Calculations on a (100)-oriented hafnia surface in Pca2_1, #29 (film 10.4 angstroms in thickness) with PBE yield a calculated E_g^dir of 4.149 eV. When bulk HfO2 (monoclinic, P21/c) is measured, the smallest direct gap is 5.61 eV (powder, 300 K, diffuse reflectance).

With PBEsol, we obtain for a neutral Sn-on-Se antisite (Sn_Se) (site 3 of 4) in a sheet of Sn2GeS2Se4 (27 atoms/cell) an IP of 4.95 eV.

With PBE, we obtain for copper iron tin sulfide in Fmm2, #42 a maximum site-projected spin moment of 3.168 μ_B.

Calculations on Co2NiSi6 in I4/mmm, #139 with PBE yield a unit-cell edge length a of 3.798 angstrom, a cell length c of 16.14 angstrom, a ρ_calc of 4.923 g cm⁻³, a mean nearest-neighbor separation of 2.314 angstrom and a minimum nearest-neighbour distance of 2.301 angstrom.

Calculations on a (010)-oriented PtPd2Hg surface in C2/m, #12 (film 4.4 angstroms in thickness) with vdW-DF-C09 yield a WF of 4.56 eV.

With PET-OMat-S (machine-learned potential), we obtain for a neutral native Si interstitial (Si_i) in Co3NiSi8 in Pmmm, #47 (24-site supercell, all Δμ = 0 relative to the elemental phases) a ΔE_f of 2.87 eV.

With PBE, we obtain for ordered Zr0.5Ti0.5N in Amm2, #38 a density of states N(E) averaged over approximately E_F ± 0.4 eV of 0.412 states/eV per atom.

Calculations on TlInBi2 in Pmma, #51 with r2SCAN yield a density of states N(E) averaged over approximately E_F ± 0.4 eV of 0.440 states/eV per atom.